Computed values

When Ca3W2N6 (space group I4/mmm, #139) (biaxially strained by -1.2% in the (001) plane) is calculated with DFT (r2SCAN), the lattice strain Δd/d0 of the (001) planes is 0.936 %.
We ran DFT (r2SCAN) on Rb2K3NaF6 (space group C2) (remark: doubtful: the cell and its end members may not have kept one structure) and found that its energy of mixing ΔE_mix (reference states: RbNa2F3 and RbK2F3, both in space group Immm) is 14.49 meV/atom.
We ran HISS on MoSi2 (space group P4/mmm, #123) (at the lattice parameters of MoAl2) and found that its computed Eg is 0.00 eV.
We ran HSE12s+SOC on TiAuIn2 (space group P4/mmm, #123) (under uniaxial strain of -2.4% in the [001] direction) and found that its lowest q = 0 optical phonon frequency ν_opt (minus sign if imaginary) is 55.89 cm^-1.
We ran r2SCAN+SOC on Cu4AlGaS6 (space group Cm, #8) (remark: doubtful: it includes the strain energy of another functional's geometry) and found that its formation energy per atom is -0.69 eV per atom.
When Cs2PbF6 (space group P-3m1, #164) (at 4.5 gigapascals) is calculated with DFT-LDA, the computed Eg is 3.83 eV.
When MgHfPt2 (space group Fm-3m, #225) is calculated with PET-OMAD-S (machine-learned potential), the polycrystalline shear modulus in the Voigt-Reuss-Hill approximation is 37.24 GPa, the Hill-averaged Young's modulus is 103.7 GPa, the C11 is 183.8 GPa, the C12 is 148.2 GPa, the C44 is 60.70 GPa and the Poisson's ratio (Hill) is 0.392.
We ran PET-OMat-S (machine-learned potential) on MgZnCd5Te7 (space group Cm, #8) and found that its bulk modulus B is 36 GPa.
We ran DFT (PBEsol) on Na2CaSnSTe3 (space group Cm, #8) (biaxially strained by +2% in the (100) plane) (remark: doubtful) and found that its average high-frequency dielectric constant is 5.161 and its isotropically averaged refractive index n(λ → ∞) is 2.272.
We ran DFT (r2SCAN) on K3CuAg2C6 (space group C2/m, #12) and found that its static dielectric constant ε0 is 5.6.
When V3GaN (space group Cmcm, #63) is calculated with r2SCAN+D3(BJ)-ATM, the cell volume per atom is 11.6 Å^3/atom.
When Cs2ThBrCl4I (space group I4mm, #107) is calculated with HISS (remark: doubtful: it includes the strain energy of another functional's geometry), the energy of mixing ΔE_mix (reference states: Cs2ThBr5I and Cs2ThCl5I, both in space group I4mm) is -0.974 meV/atom.
We ran PET-MAD-S 1.6+D3(BJ) (machine-learned potential) on Ga7As6Sb (space group I-4m2, #119) (remark: without LO-TO splitting) and found that its highest optical phonon frequency at Γ is 281 cm^-1.
We ran hybrid DFT (HSE06) on Zr3N4 (space group C2/m) and found that its computed Eg is 1.74 eV. In the lab, Zr3N4 (cubic (c-Zr3N4), I-43d) shows a band gap of 1.6 eV.
When HfPtSi (space group F-43m, #216) (under uniaxial strain of -1% in the [001] direction) is calculated with SCAN, the cell volume per atom is 18.1 Å^3/atom. Experiment gives unstrained HfPtSi (Pnma) a volume of 15.91 Å³/atom (diffraction).
We ran DFT (PBEsol) on Bi2InSbSe6 (space group Pm, #6) (remark: doubtful) and found that its static dielectric constant ε0 is 48.4.
We ran PET-OMAD-S (machine-learned potential) on SrAgZnGa2 (space group I-4m2, #119) and found that its bulk modulus B is 59 GPa.
We ran PET-OMat-S (machine-learned potential) on Ag2PbO2 (space group C2/c, #15) (biaxially strained by +2.4% in the (010) plane) and found that its cell volume per atom is 18.8 Å^3/atom. When unstrained Ag2PbO2 (C2/c) is measured, the volume is 17.30 Å³/atom (diffraction).
We ran GFN1-xTB (tight binding) on Si5GeSn4 (space group R3m, #160) (at 4 gigapascals) and found that its cell volume per atom is 25.1 Å^3/atom.
When CsHO (space group Cmc2_1, #36) (biaxially strained by +3% in the (001) plane) is calculated with DFT (PBEsol), the lowest q = 0 optical phonon frequency ν_opt (minus sign if imaginary) is 51.66 cm^-1, the average high-frequency dielectric constant is 3.070 and the isotropically averaged refractive index n(λ → ∞) is 1.752.
We ran r2SCAN+rVV10 on MgZnS2 (space group R3m, #160) (remark: doubtful: it includes the strain energy of another functional's geometry) and found that its formation energy per atom is -1.33 eV per atom.
When body-centered cubic Na (biaxially strained by -2.25% in the (111) plane) is calculated with DFT (PBEsol) (remark: doubtful: the k-mesh, or the interpolation on it, may be too coarse), the cell volume per atom is 35.3 Å^3/atom. Experiment gives unstrained Na (Im-3m) a volume of 39.49 Å³/atom (293 K, diffraction).
We ran hybrid DFT (HSE06) on HfZr2ScGa4Sb4 (space group Imm2, #44) and found that its formation energy per atom is -0.50 eV per atom.
When 2H-SiGe (at 2 gigapascals) is calculated with DFT (r2SCAN), the lowest q = 0 optical phonon frequency ν_opt (minus sign if imaginary) is 74.91 cm^-1.
We ran OFR2 on MnCoPtAu (space group Pmmm, #47) (remark: not the ground state; doubtful: it includes the strain energy of another functional's geometry) and found that its formation energy per atom is -0.08 eV per atom.
We ran DFT (PBEsol) on KYF4 (space group P4/mmm, #123) and found that its bulk modulus B is 69 GPa.
When BeGeAs2 (space group I-42d) is calculated with DFT (PBEsol), the cell volume per atom is 19.6 Å^3/atom.
When Mg3ZnO4 (space group Pm, #6) is calculated with MACE-MPA-0 (machine-learned potential), the cell volume per atom is 12.2 Å^3/atom.
We ran DFT (PBEsol) on TaTiN2 (space group P321) and found that its ρ(300 K) is 38.9 μΩ-cm.
We ran DFT (PBEsol) on TiSiC2 (space group R3m, #160) (at 1.5 gigapascals) and found that its computed direct gap Eg,dir is 1.356 eV.
When Zn3Se2Te (space group Imm2) (+3% biaxial strain in the (001) plane, other dimensions held) is calculated with DFT (PBEsol), the lowest q = 0 optical phonon frequency ν_opt (minus sign if imaginary) is 61.52 cm^-1.
We ran evGW0@r2SCAN on orthorhombic BeSiN2 (space group Pna2_1, #33) and found that its computed Eg is 7.05 eV.